LDA run on ordered SnS1.5Te0.5 [P3m1], point defect P_{Te}, substitution level 1/4 finished: mean density of states in a window of roughly ±0.4 eV centred on EF = 0.215 states/eV per atom
PBE+D3(BJ) run on GeSSe [P21/m], nanosheet, 3 layers thick finished: E_vac − EF = 5.64 eV
revPBE+D3(BJ) run on BaPI [Cc], (0 1 0) slab, film thickness 5.1 Å (remark: doubtful: the cells may differ in a second way, such as a distortion that only some of them made, so their differences needn't come from the stated change) finished: ionization potential = 3.71 eV
PBE run on orthorhombic lanthanum tantalate (remark: doubtful: it includes the strain energy of another functional's geometry) finished: E_form = -3.29 eV per atom
PBE run on PbSiGe2 [Cm], (0 1 0) slab, film thickness 4.2 Å finished: E_vac − E_CBM = 4.23 eV
rev-vdW-DF2 run on ScNbS2Se2 [Pm] finished: atomic volume = 22.0 A^3/atom
r²SCAN+D3(BJ) run on MgSc2GeO6 [P21/c], point defect P_{O} (site 1 of 3), substitution level 1/24 finished: total spin moment ms of the cell = 1 μ_B, largest atomic spin magnetic moment = 0.328 μ_B
PBEsol run on TlSbSn2O6 [Amm2], (0 1 0) slab, film thickness 5.8 Å finished: average distance from each atom to its closest neighbor = 2.020 angstrom, minimum nearest-neighbour distance = 1.953 angstrom
revPBE run on wurtzite boron nitride, (10-10) slab, film thickness 4.4 Å finished: ionization potential = 5.76 eV
r²SCAN+rVV10 run on rutile ruthenium oxide, (0 0 1) slab, film thickness 6.2 Å finished: mean density of states in a window of roughly ±0.2 eV centred on EF = 0.570 states/eV per atom
PBEsol run on fcc titanium finished: mean density of states in a window of roughly ±0.2 eV centred on EF = 1.647 states/eV per atom, mean Fermi velocity ⟨vF⟩ = 3.575 10⁵ m/s
PBEsol run on SiCO4 [C2221] finished: effective mass of electrons = 0.57 m₀
PBEsol run on Y2Re2AlSb [Amm2], (0 1 0) slab, film thickness 6.3 Å finished: average distance from each atom to its closest neighbor = 2.658 angstrom, separation of the film's two opposite outermost atomic planes = 4.482 angstrom, minimum nearest-neighbour distance = 2.353 angstrom
PBE run on HfNbCN [R3m], point defect Ta_{Nb}, substitution level 1/7 (remark: doubtful: it includes the strain energy of another functional's geometry) finished: substitution energy E_sub = -0.06 eV
r²SCAN+rVV10 run on SnSiO4 [P21212], (010) surface, 9.8 Å film finished: E_vac − E_CBM = 4.93 eV
PBE run on InGa2P3 [Cmc21], (1 1 0) slab, film thickness 3.9 Å finished: γ_surf = 0.47 J/m2
PBEsol run on MnP-type rhodium germanide finished: atomic volume = 14.9 A^3/atom; vs measured: volume 15.01 Å³/atom (diffraction)
PBE run on thallium hexachlorostannate [Fm-3m], (1 1 1) slab, film thickness 17.8 Å finished: average distance from each atom to its closest neighbor = 2.680 angstrom, separation of the film's two opposite outermost atomic planes = 14.72 angstrom, minimum nearest-neighbour distance = 2.454 angstrom
PBE run on MoSBr [F-43m], (0 0 1) slab, film thickness 5.0 Å finished: ionization potential = 4.78 eV
PBEsol+D3(BJ) run on β-Si3N4 [P63/m], neutral H interstitial, 28-atom cell (remark: doubtful) finished: total spin moment ms of the cell = 0.000 μ_B, largest atomic spin magnetic moment = 0.000 μ_B
LDA run on MoAl12 [Im-3], point defect V_{Al}^{×}, supercell of 26 atoms finished: mean density of states in a window of roughly ±0.4 eV centred on EF = 0.416 states/eV per atom
EAM (force field) run on L11 PtAg [R-3m], (10-10) surface, 4.1 Å film finished: γ_surf = 1.93 J/m2
PBEsol+D3(BJ) run on ordered Ga0.6Al0.4Sb [Cm], point defect V_{Ga}^{×} (site 2 of 3), supercell of 30 atoms (remark: doubtful) finished: total spin moment ms of the cell = 0.935 μ_B
r2SCAN run on CaZrCo4Si4 [C2/m], (0 1 0) slab, film thickness 3.8 Å finished: calculated band gap = 0.00 eV